post-perovskite MgSiO₃ by DFT-PBEsol => average volume per atom 8.2 Å³/atom [experiment: MgSiO3 (Pbca): volume = 10.43 Å³/atom (diffraction)]
rhombohedral Lu₂Sc₃AgSe₈ in R3m, No. 160 by DFT (r2SCAN) => average volume per atom 26.3 Å³/atom
monoclinic InGa₂SbAs₂ in Cm, No. 8 by DFT (r2SCAN) => average volume per atom 26.5 Å³/atom
rhombohedral PtNi₂Si₄ in R-3m, No. 166, pressure: 6 GPa by BLYP => average volume per atom 14.1 Å³/atom
tetragonal CsRb₂KH₄ in P4/mmm, No. 123, (001) biaxial strain, ε = -1.5% by DFT (r2SCAN) => average volume per atom 27.0 Å³/atom
monoclinic Mg₂BrI₃ in Pm, No. 6 by rVV10 => average volume per atom 33.0 Å³/atom
ZnPbSn2Te4 in P2/m by PET-OMAD-S (machine-learned potential) => average volume per atom 29.4 Å³/atom
orthorhombic VCu₂ in Cmcm, No. 63 by hybrid DFT (HSE06) => average volume per atom 12.3 Å³/atom